DFT results

Q: What does PET-MAD-S 1.6 (machine-learned potential) give for YRh4P3 (P4/mmm)?
A: The lowest optical phonon at the zone centre (negative if imaginary) is 86.66 cm⁻¹.

Task: estimate the GGA-PBEsol result for Pt2CuAl6 (P-3m1).
Answer: lowest optical phonon at the zone centre (negative if imaginary) 70.21 cm⁻¹, resistivity from phonons at 300 K (in the basal plane) 7.142 μΩ cm, resistivity from phonons at 300 K (along c) 10.63 μΩ cm, electron-phonon coupling constant λ 0.341 and electrons' mean free path at 300 K 13.53 nm

Task: estimate the AM05 result for LaCu2ZnHg (F222).
Answer: density of states within about 0.4 eV of the Fermi level 0.587 states/eV per atom

Task: estimate the DFT-LDA result for HfZrTiN3 (P-3m1).
Answer: calculated band gap 0.0 eV

Q: What does PET-MAD-S 1.6 (machine-learned potential) give for RbLiCdS2 (P3m1)?
A: The bulk modulus is 35 GPa.

Q: What does r2SCAN+rVV10 give for Ba4Zr3PbO12 (Im-3m) (+0.8% uniaxial strain along [111])?
A: The energy relative to the unstrained cell is 0.640 meV/atom and the uniaxial stress, positive in tension is 1.716 GPa.

Q: What does GGA-PBEsol give for PtNiGa (P63/mmc) (remark: doubtful: the average over energy may be far from the value at the Fermi level itself, and can even change the other way)?
A: The density of states within about 0.2 eV of the Fermi level is 0.409 states/eV per atom.

Q: What does rVV10 give for ScAs3Se6 (R3m)?
A: The volume is 24 Å³/atom.

Task: estimate the r²SCAN result for Ag2HgGeSSe3 (Cm).
Answer: mean distance from Ag to its 4 nearest neighbours 2.616 Å

Q: What does r²SCAN give for Cu2YBiO6 (R3) (remark: doubtful)?
A: The hole mass (harmonic mean over directions) is 0.828 m_e and the largest spin moment on one atom is 0.758 μB.

Q: What does HSE give for ordered In0.25Al0.25Ga0.5Sb (Amm2) (remark: without LO-TO splitting)?
A: The highest zone-center phonon frequency is 317 cm-1.

Q: What does GGA-PBEsol give for Ca3Al2Te6 (R3)?
A: The lattice constant a is 8.588 Å, the lattice constant c is 18.91 Å, the density is 3.877 g/cm³, the mean distance to the nearest neighbour is 2.732 Å, the shortest distance from Al to its first shell of neighbours is 2.571 Å and the longest distance from Al to its first shell of neighbours is 2.723 Å.

Task: estimate the DFT-LDA result for MgSnAsP (I212121).
Answer: calculated band gap 1.0 eV

Task: estimate the HSE result for Cu2NiSiO4 (P2/m) (+1.6% uniaxial strain along [001], other dimensions held).
Answer: calculated band gap 2.8 eV

Q: What does r²SCAN give for ordered Cd0.2Zn0.8S0.6Se0.4 (R3m) (remark: without LO-TO splitting)?
A: The highest zone-center phonon frequency is 332 cm-1.

Q: What does r²SCAN give for ZrNiSi (P-62m)?
A: The density of states within about 0.2 eV of the Fermi level is 0.490 states/eV per atom.

Task: estimate the r²SCAN result for B3As2Sb (I-4m2) (+2.25% shear strain between [001] and [110]).
Answer: energy relative to the unstrained cell 3.201 meV/atom and shear stress 3.011 GPa

Task: estimate the vdW-DF-cx result for Ba2PtO4 (Pbam).
Answer: volume 16 Å³/atom

Task: estimate the N12-SX result for SnS2 (R-3m) (+0.8% biaxial strain in the (0001) plane).
Answer: calculated smallest direct gap 2.530 eV
Experimentally, unstrained SnS2 (P-3m1) has a smallest direct gap of 2.88 eV (optical measurement).

Task: estimate the GGA-PBEsol result for ordered Cs1.5Na0.5Mo0.5W0.5O4 (P3m1).
Answer: hole mass (harmonic mean over directions) 3.709 m_e, shear modulus (Hill average) 11.88 GPa, Young's modulus (Hill average) 30.87 GPa, highest zone-centre vibration of the computed cell 925.0 cm⁻¹, energy of mixing from Cs3NaMo2O8 and Cs3NaW2O8 in the P-3m1 structure 0.035 meV/atom and Poisson's ratio (Hill average) 0.300

Q: What does WC give for Cu3Au-type VPt3 (-3% uniaxial strain along [001])?
A: The net magnetic moment is 0.3 μB/atom.
Experimentally, unstrained VPt3 (Pm-3m) has a saturation moment per atom of 0.025 μB (4.2 K, high-field magnetization to 150 kOe).

Q: What does HSE give for LuAl (Pm-3m) (-1.6% uniaxial strain along [001])?
A: The density of states within about 0.2 eV of the Fermi level is 0.337 states/eV per atom, the mean Fermi velocity is 8.010 10⁵ m/s, the energy relative to the unstrained cell is 1.190 meV/atom and the uniaxial stress, positive in tension is -1.051 GPa.

Task: estimate the GGA-PBEsol result for Rb2CaMgF6 (Fm-3m).
Answer: lowest optical phonon at the zone centre (negative if imaginary) 71.18 cm⁻¹, mean electronic relative permittivity 2.232, long-wavelength refractive index (mean over directions) 1.494 and birefringence (extraordinary less ordinary index) 0.000

Task: estimate the r²SCAN result for AlBP2 (P3m1) (+0.5% uniaxial strain along [1-100]).
Answer: energy relative to the unstrained cell 0.226 meV/atom and uniaxial stress, positive in tension 0.950 GPa